Simulation summary

Task: estimate the optB88-vdW result for ordered NbAs0.25P0.75 [No. 5].
Answer: electronic density of states near the Fermi level (within about 0.2 eV) 0.131 states/eV per atom

In the lab, InBr (Cmcm) shows a = 4.46, b = 12.39, c = 4.73 Å (diffraction, on the paper's own axes) and a density of 4.96 g/cm³ (orthorhombic).
Q: What does DFT (PBEsol) give for InBr [No. 63]?
A: The a-axis length is 4.470 Å, the unit-cell edge length b is 12.03 Å, the unit cell dimension c is 4.498 Å, the ρ is 5.346 g/cm³, the mean nearest-neighbor separation is 2.986 Å and the mean separation ⟨d⟩ between bromine and its 5 closest neighbors is 3.170 Å.

Q: What does hybrid DFT (HSE06) give for Zr2VAl3 [R-3m] (-1.2% uniaxial strain along [0001]) (remark: doubtful)?
A: The elastic strain energy is 1.721 meV atom⁻¹ and the uniaxial tensile stress (negative in compression) is -2.693 GPa.

Task: estimate the DFT (LDA) result for MgLaAg2 [No. 225].
Answer: electronic density of states near the Fermi level (within about 0.2 eV) 0.910 states/eV per atom and mean Fermi velocity ⟨vF⟩ 4.113 10⁵ m/s

Task: estimate the hybrid DFT (HSE06) result for V2Pt3Zn [P4/mmm] (+1.5% uniaxial strain along [001]).
Answer: electronic density of states near the Fermi level (within about 0.2 eV) 0.401 states/eV per atom, elastic strain energy 2.772 meV atom⁻¹ and uniaxial tensile stress (negative in compression) 3.797 GPa

Task: estimate the HSE12s result for ZrSi2 [No. 180] (remark: doubtful: it includes the strain energy of another functional's geometry).
Answer: relative total energy (Cmcm phase taken as zero) 156.0 meV atom⁻¹

Task: estimate the HISS result for ordered Na0.5Li1.5BeTe2 [No. 8].
Answer: direction-averaged hole mass mh (harmonic mean) 0.444 mₑ and maximum phonon frequency at Γ (simulation cell) 464.2 cm-1

Task: estimate the PET-OMat-S (machine-learned potential) result for Cs2Al2As2S [No. 12] (at p = 2 GPa).
Answer: lowest zone-centre optic mode frequency (negative when imaginary) 46.85 cm-1

Experimentally, Cd0.75Hg0.25Te (alloy, F-43m) has an optical gap of 1.03 eV (film, electrodeposited, annealed at 300 C, optical absorption).
Q: What does HSE06@PBE give for ordered Cd0.75Hg0.25Te [No. 115]?
A: The calculated band gap is 1.0 eV.

Experiment gives unstrained NbB (Cmcm) a volume of 11.39 Å³/atom (diffraction).
Task: estimate the AM05 result for CrB-type NbB (biaxially strained by -0.8% in the (001) plane).
Answer: atomic volume 11 A^3/atom

Q: What does rVV10 give for TiPtSe4 [No. 164] (remark: without LO-TO splitting)?
A: The highest optical phonon frequency at Γ is 271 cm-1.

Q: What does PET-OMat-S (machine-learned potential) give for Ti3PtZn2 [No. 99]?
A: The elastic tensor component C44 is 83.66 GPa and the Poisson's ratio (Voigt–Reuss–Hill average) is 0.339.

Q: What does DFT (PBEsol) give for corundum-type V2O3 [No. 167] (biaxially strained by -3.6% in the (10-10) plane) (remark: doubtful)?
A: The elastic strain energy is 29.17 meV atom⁻¹ and the ⟨σ∥⟩ (tension positive) is -12.73 GPa.

Task: estimate the DFT (r2SCAN) result for C15 YbCo2 (biaxially strained by +2% in the (001) plane) (remark: without LO-TO splitting).
Answer: highest optical phonon frequency at Γ 261 cm-1

Task: estimate the PBEsol+DMFT result for WVSiGe3 [Amm2].
Answer: long-time d-shell moment in the paramagnet (maximum over sites) 0.244 μ_B, max. d-shell μ_inst 1.859 μ_B and quasiparticle mass enhancement 1/Z 1.190

Task: estimate the DFT (PBEsol) result for Mg2Y6Ga3Si [No. 107] (biaxially strained by -1.6% in the (001) plane).
Answer: atomic volume 23 A^3/atom

Task: estimate the BEEF-vdW result for RbTcF6 [Fm-3m] (+3% biaxial strain in the (110) plane) (remark: doubtful: the average over energy may be far from the value at the Fermi level itself, and can even change the other way).
Answer: electronic density of states near the Fermi level (within about 0.2 eV) 2.077 states/eV per atom

As measured, Hf0.5Ti0.5O2 (orthorhombic, Pbcn) has a refractive index of 2.08 (film, at 550 nm, as deposited, XPS Hf:Ti 0.48:0.52).
Q: What does DFT (r2SCAN) give for ordered Hf0.5Ti0.5O2 [No. 109]?
A: The lowest zone-centre optic mode frequency (negative when imaginary) is 56.99 cm-1, the orientationally averaged electronic relative permittivity εr,∞ is 5.571, the long-wavelength index of refraction (isotropic average) is 2.360 and the double refraction (ne − no) is 0.156.

Task: estimate the DFT (LDA) result for AuBiOSe [No. 129].
Answer: lowest zone-centre optic mode frequency (negative when imaginary) -75.54 cm-1

Task: estimate the WC result for B2AsSb [P-4m2] (+1.5% shear strain between [100] and [001]).
Answer: elastic strain energy 1.317 meV atom⁻¹ and tangential stress 1.745 GPa

Q: What does r2SCAN0 give for ordered Ga0.5Al0.5N [No. 123] (at p = 3 GPa)?
A: The atomic volume is 9 A^3/atom.

Task: estimate the DFT (r2SCAN) result for Pt7Ni [No. 225] (biaxially strained by +2% in the (001) plane).
Answer: electronic density of states near the Fermi level (within about 0.2 eV) 1.387 states/eV per atom, spin polarisation of the electronic states near the Fermi level -31.61 %, maximum atom-resolved spin moment 1.140 μ_B, elastic strain energy 9.299 meV atom⁻¹ and ⟨σ∥⟩ (tension positive) 4.619 GPa

Q: What does DFT (PBEsol) give for HgP2 [No. 33] (under uniaxial strain of +0.75% in the [001] direction) (remark: without LO-TO splitting)?
A: The highest optical phonon frequency at Γ is 456 cm-1.

Task: estimate the r2SCAN-L result for ZnLaYAl [F-43m].
Answer: atomic volume 25 A^3/atom